First-principles data

Compound  Symmetry  System  experiment  Theory  Remark  Result
CaZr2TeO8  Cmmm, no. 65  ε_biax = +3% in the (001) plane, all other strains zero  -  r²SCAN  -  energy difference ΔE with respect to the unstrained lattice 26.62 meV per atom; average in-plane stress (σxx + σyy)/2 (tensile > 0) 10.32 GPa
Y2Cu3Zn  Cm, no. 8  -  -  GGA-PBEsol  -  mean atomic volume 17.5 Å³/atom
SrPbC4N4S4  C2, no. 5  -  -  GGA-PBEsol  -  mean atomic volume 18.4 Å³/atom
TaZrMo4  F-43m, no. 216  -  -  r²SCAN  -  density of electronic states g(E) within roughly 0.2 eV on either side of the Fermi level 0.572 states/eV per atom
1T-PdSe2  -  uniaxial [0001] strain of -2%  -  rev-vdW-DF2  -  lowest ω_opt(Γ) (< 0 if imaginary) 115.1 cm-1
Au3Cu  Cmmm, no. 65  -  Au3Cu (Pm-3m): volume 15.58 Å³/atom (diffraction)  r²SCAN  -  mean atomic volume 16.2 Å³/atom
BaSrPdGa  R3m, no. 160  under 4 GPa pressure  -  r²SCAN  -  volumetric change -15.10 %
CuO  F-43m  +2.4% uniaxial strain along [110]  unstrained CuO (C2/c): volume 10.13 Å³/atom (diffraction)  LDA  -  mean atomic volume 10.7 Å³/atom
CdAlSiN3  P21, no. 4  ε_biax = +3% in the (100) plane, all other strains zero  -  SevenNet-0 (machine-learned potential)  without LO-TO splitting  highest Γ-point phonon frequency 788 cm-1
ScInAl2N4  P2/m  +2% biaxial strain in the (001) plane, other dimensions held  -  r²SCAN  -  average nearest-neighbor distance ⟨dNN⟩ 2.141 Å; shortest bond length from In to its first coordination sphere 2.278 Å; d_max from In to its first coordination shell 2.293 Å
Zn2PAt  I-42d  -  -  GGA-PBEsol  -  conduction-band effective mass 0.09 m₀
AgAuN4Te2  P-1, no. 2  -  -  BEEF-vdW  -  formation energy per atom -0.02 eV per atom
CaGa2SiN4  I-42m  at 12 GPa  -  r2SCAN+D3(BJ)  -  low-frequency dielectric constant 11.1
MgCdHgTe3  Cm, no. 8  -  -  PET-OMAD-S (machine-learned potential)  -  mean atomic volume 34.1 Å³/atom
CaTaO3  P4/mbm, no. 127  -  -  HSE  -  mean atomic volume 12.3 Å³/atom
diamond (C)  -  (110)-plane biaxial strain: -3%  unstrained C (Fd-3m): static permittivity 5.7 (roughly)  r²SCAN  -  low-frequency dielectric constant 5.7
LaPtBN  P4/nmm  -  -  HSE  -  density of electronic states g(E) within roughly 0.2 eV on either side of the Fermi level 0.231 states/eV per atom
Al2SSe2  Imm2, no. 44  -  -  HSE  -  theoretical lowest direct bandgap 3.329 eV; harmonic average of the effective mass of holes over crystal directions 1.192 m₀
Pb6Bi3IBr2  C2/m, no. 12  -  -  SevenNet-l3i5 (machine-learned potential)  without LO-TO splitting  highest Γ-point phonon frequency 76 cm-1
SiGeO4  P2/c, no. 13  -  -  GGA-PBEsol  -  theoretical lowest direct bandgap 3.299 eV
NbVF6  I4/mmm  +0.5% uniaxial strain along [110]  -  CHGNet 0.3.0 (machine-learned potential)  -  mean atomic volume 17.2 Å³/atom
Ni2AuCu  Cmmm, no. 65  -  -  WC  -  net magnetization 0.15 μB per atom
In5N3P2  R-3m  -  -  GGA-PBEsol  -  K0 123 GPa
Sn4S5Te3  P3m1, no. 156  -  -  r2SCAN+D3(BJ)  -  lowest ω_opt(Γ) (< 0 if imaginary) 13.78 cm-1